Computed values

HSE06 with spin-orbit coupling predicts that LaBiOS2 in P4/nmm has a computed electronic band gap of 0.68 eV. In experiments on it, the optical gap is 1.0 eV (from a Tauc plot that assumes a direct transition, at an unstated temperature, by diffuse reflectance, on a powder).

DD-r²SCANH predicts that Al3B2P5O20 in C2 has a computed electronic band gap of 11.02 eV.

GGA-PBE gives KNbSe2 in P63/mmc a computed electronic band gap of 0.66 eV.

HSE06 hybrid DFT gives defect chalcopyrite CdAl2Se4 in I-4 a computed electronic band gap of 3.09 eV. Measurements on it find a band gap of 2.95 eV (single crystal, 295 K, transmittance and reflectance).

HSE06 hybrid DFT predicts that PbHgInF7 in Cm has a computed electronic band gap of 4.65 eV.

r²SCAN0 predicts that calcite-type AlBO3 has a computed electronic band gap of 9.41 eV.

r2SCAN meta-GGA predicts that HfCo6Be6 in C2/m has a computed electronic band gap of 0.00 eV.

r2SCAN meta-GGA predicts that CsTl3F4 in Cm has a computed electronic band gap of 3.38 eV.